DFT results

[GGA-PBE] InAlO3 (No. 146): E_f = -2.18 eV per atom
[GGA-PBE] AuLiZn2 (Fm-3m): volumetric mass density = 9.184 g cm⁻³, mean nearest-neighbour (NN) spacing = 2.699 Å, unit cell dimension a = 6.232 Å, ⟨d_NN⟩ (Li site, 8-fold coordination) = 2.699 Å
[GGA-PBEsol] Ba2BiTaO6 (R-3), -1% uniaxial strain along [0001]: unit cell dimension a = 6.105 Å, lattice constant c = 14.50 Å, volumetric mass density = 8.093 g cm⁻³, mean nearest-neighbour (NN) spacing = 2.173 Å, shortest O–neighbor distance in the first coordination shell = 1.995 Å, maximum distance from O to its first-shell neighbors = 1.995 Å
[GGA-PBE] 4H-silicon carbide (No. 186): m_e* = 0.36 m_e [observed: electron mass 0.36 m_e (4H, conductivity)]
[HSE06@PBE] AgBiF4 (R-3m): calculated minimum direct energy gap = 4.249 eV
[optB88-vdW] TiNbGe2Si2 (C2): near-Fermi-level density of states (DOS, window half-width ≈ 0.2 eV) = 0.347 states/eV per atom
[GGA-PBEsol] rock salt lithium hydride (remark: without LO-TO splitting): highest phonon wavenumber at q = 0 (without LO–TO splitting) = 629 cm⁻¹ [observed: highest zone-centre phonon 592.4 cm⁻¹]
[GGA-PBEsol] RbNi4In6 (P-6m2), on the lattice of RbAu4In6: near-Fermi-level density of states (DOS, window half-width ≈ 0.4 eV) = 0.704 states/eV per atom
[GGA-PBE] InCu2 (No. 191), in the unit cell of LaCu2: near-Fermi-level density of states (DOS, window half-width ≈ 0.2 eV) = 0.400 states/eV per atom, mean Fermi velocity ⟨v_F⟩ = 9.696 10⁵ m/s
[rigid-ion Morse (force field)] Ruddlesden-Popper strontium orthotitanate, +2% equibiaxial strain in (110), other strain components zero: E(ε) − E(0) = 9.507 meV atom⁻¹, average in-plane stress (tensile positive) = 5.195 GPa
[Stillinger-Weber (force field)] HgZn3S4 (No. 6), (010) biaxial strain, ε = +3%: lowest zone-center optical phonon frequency (negative if imaginary) = 65.52 cm⁻¹
[GGA-PBE] Al2TaNbO8 (No. 8), +3.6% equibiaxial strain in (001), other strain components zero (remark: doubtful): orientationally averaged effective hole mass (harmonic average) = 3.711 m_e
[GGA-PBE] Zr2Ni2GeSi3 (No. 6): average volume per atom = 15.6 Å3/atom
[rSCAN] Ti4O5 (No. 87): calculated band gap = 0.00 eV
[GGA-PBEsol] Fe3NiP4 (No. 6), uniaxial [100] strain of +1.5%: average volume per atom = 11.2 Å3/atom
[GGA-PBE] rock salt lead sulfide: m_e* = 0.16 m_e [observed: electron mass 0.16 m_e (300 K, n-type, 1-17e17 cm-3, apparent Faraday mass assuming spherical energy surfaces, Faraday rotation)]
[MACE-MPA-0 (machine-learned potential)] BeTeO4 (No. 82): average volume per atom = 14.8 Å3/atom
[PET-OMat-S+D3(BJ) (machine-learned potential)] Hf2S3Se (P3m1): Voigt–Reuss–Hill shear modulus = 28.85 GPa, polycrystalline Young's modulus (Hill) = 70.37 GPa, elastic constant C11 = 135.1 GPa, elastic constant C12 = 29.52 GPa, elastic constant C13 = 11.36 GPa, elastic constant C33 = 50.25 GPa
[GGA-PBEsol] KBiCl4, sheet, on the lattice of AgBiCl4: EA = 4.70 eV
[GGA-PBE] pyrochlore Lu2Ti2O7 (Fd-3m), -3% biaxial strain in the (001) plane, other dimensions held: E(ε) − E(0) = 31.75 meV atom⁻¹, average in-plane stress (tensile positive) = -15.63 GPa
[DFT-LDA] Ge2Al2S5 (No. 164): lowest zone-center optical phonon frequency (negative if imaginary) = -47.46 cm⁻¹
[GGA-PBE] Sr2RuSnO6 (No. 127): near-Fermi-level density of states (DOS, window half-width ≈ 0.4 eV) = 0.277 states/eV per atom, spin polarization near the Fermi level = -27.04 %, max. atomic spin moment m_s = 1.221 μ_B
[GGA-PBEsol] Cu2CdZnO4 (No. 8) (remark: doubtful: it includes the strain energy of another functional's geometry): E_f = -0.78 eV per atom
[GGA-PBE] In2NAs (Pmn21): average volume per atom = 21.7 Å3/atom